Calculated properties

| compound | symmetry | case | functional | remark | result | experimental value |
|---|---|---|---|---|---|---|
| Sr4Mn2O7 | P21/c | - | r2SCAN | - | Néel temperature 137 K; mean-field ordering temperature 348 K; Curie-Weiss temperature θCW -128 K; magnon energy bandwidth 52 meV; lowest magnon velocity 0.39 km/s | - |
| Mg2MnNbN4 | P2/m | - | r2SCAN + SOC | - | magnetocrystalline anisotropy constant 0.043 MJ/m³; MCA energy 0.022 meV per magnetic atom; μ₀H_a 0.20 T; hardness parameter κ 0.44; BH_max limit 54 kJ/m³ | - |
| Sr4AsSe2 | Cmcm | - | r2SCAN+rVV10 | - | shortest Sr–Se bond length 3.04 angstrom; shortest Sr–As bond length 3.15 angstrom | - |
| CuNpBr6 | C2 | - | r2SCAN+U+rVV10 | - | Cu 3d PDOS per atom integrated over occupied states 9.5; centre of gravity of the occupied Cu 3d states with respect to the top of the valence band -3.61 eV; Np 6d PDOS per atom integrated over occupied states 2.2; Np 5f PDOS per atom integrated over occupied states 3.9; centre of gravity of the occupied Np 5f states with respect to the top of the valence band -0.73 eV; Br 4p PDOS per atom integrated over occupied states 5.2 | - |
| LaAgSb2 | P4/nmm | - | revTPSS | - | cell parameter a 4.398 angstrom; c lattice constant 10.670 angstrom | a = 4.394, c = 10.868 Å (tetragonal layered, single crystal, 240 K, single-crystal X-ray diffraction) |
| SrIrSiO6 | P312 | - | r2SCAN | - | principal EFG component Vzz at the Ir site 8.71 ×10²¹ V/m²; EFG asymmetry parameter η at the Ir site 0.13 | - |
| Cu2ZnGeTeS3 | Cm | - | r2SCAN | - | rms displacement of Ge along the a axis at 298 K 0.087 angstrom; root-mean-square displacement of germanium atoms along b at 298 K 0.090 angstrom; root-mean-square displacement of germanium along the c axis at 298 K 0.086 angstrom; rms displacement of Te along the a axis at 298 K 0.091 angstrom; root-mean-square displacement of tellurium atoms along b at 298 K 0.099 angstrom; root-mean-square displacement of tellurium along the c axis at 298 K 0.094 angstrom | - |
| FeCoPt6 | P4/mmm | - | r2SCAN + SOC | - | magnetocrystalline anisotropy constant 0.16 MJ/m³; MCA energy 0.060 meV per magnetic atom | - |
| FeBON | P4/nmm | - | r2SCAN + SOC | - | orbital magnetic moment of iron with spins along c 0.014 μB; local orbital moment on Fe for spin quantisation along the a axis 0.036 μB | - |
| RhPd12Pt3 | P4/mmm | - | r2SCAN + SOC | - | magnetocrystalline anisotropy constant 0.90 MJ/m³; MCA energy 1.3 meV per magnetic atom; μ₀H_a 7.0 T; hardness parameter κ 3.30; BH_max limit 21 kJ/m³ | - |
| La2CoGa2 | P-1 | - | r2SCAN | - | enthalpy of formation -0.4 eV/atom | - |
| MgW2O6 | Pmn21 | - | r2SCAN+U shifted to the HSE06 gap | - | direct optical absorption onset E_onset at 10 μm⁻¹ 1.48 eV | - |
| Ag2HgGeO4 | Fmm2 | - | HSE06 + SOC | - | intrinsic Seebeck coefficient at 600 K -587 uV/K; intrinsic Seebeck coefficient at 900 K -405 uV/K | - |
| Tl2AuInBr6 | P1 | - | r2SCAN+rVV10 | - | principal EFG component Vzz at the Au site -33.3 ×10²¹ V/m²; EFG asymmetry parameter η at the Au site 0.28; abs(CQ) for Au 440 MHz; highest-frequency Au NQR line 223 MHz | - |
| Y3Mg3Rh2Pt | P-62m | - | r2SCAN | - | principal EFG component Vzz at the Pt site 9.15 ×10²¹ V/m²; EFG asymmetry parameter η at the Pt site 0.00 | - |
| Ba4Zr3O10 | I4/mmm | point defect Zr_Ba, atomic position 4e: 0, 0, 0.3 | r2SCAN with HSE06 band edges | further charges may be stable | charge-state transition level (0/+2) under the CBM 0.11 eV | - |
| Sb3O4F | P21/c | electrons in the conduction band | HSE06 + SOC | - | peak relaxation-time-normalized power factor at room temperature 6.6 ×10¹⁰ W/(m K² s); peak relaxation-time-normalized power factor at 600 K 17 ×10¹⁰ W/(m K² s); peak relaxation-time-normalized power factor at 900 K 29 ×10¹⁰ W/(m K² s) | - |
| rucklidgeite (PbBi2Te4) | - | p-type carriers | HSE06 + SOC | - | peak relaxation-time-normalized power factor at 900 K 74 ×10¹⁰ W/(m K² s) | - |
| MnSnO4 | I-4m2 | - | r2SCAN+U | - | vibrational contribution to the entropy at 50 K 4.8 J/(mol K) | - |
| Ba6RhPdAu | P-31c | - | r2SCAN | - | abs(CQ) for Au 26.5 MHz; highest-frequency Au NQR line 13.3 MHz | - |
| TlErP2Se6 | P21 | - | r2SCAN+rVV10 | - | 1D u_rms(Tl) at 0 K 0.046 angstrom; 1D u_rms(Er) at 0 K 0.037 angstrom; 1D u_rms(P) at 0 K 0.047 angstrom; 1D u_rms(Se) at 0 K 0.046 angstrom | - |
| W (110) in contact with LiTaO3 (11−20) | - | - | r2SCAN+rVV10 | this method failed a lab check: a work of adhesion's change between two substrates | ideal work of separation 1.93 J/m²; adhesion work (no more than twice the surface energy of the metal) 1.93 J/m²; equilibrium wetting angle θeq 120 deg | - |
| MnRh2Ir5 | I4/mmm | - | r2SCAN | - | principal EFG component Vzz at the Rh site -0.22 ×10²¹ V/m² | - |
| Sr8Rh3IrO16 | I-4 | Ir-193 Mossbauer data | r2SCAN | - | quadrupole splitting (QS) at the Ir site 2.82 mm/s; principal EFG component Vzz at the Ir site 18.3 ×10²¹ V/m²; EFG asymmetry parameter η at the Ir site 0.00 | - |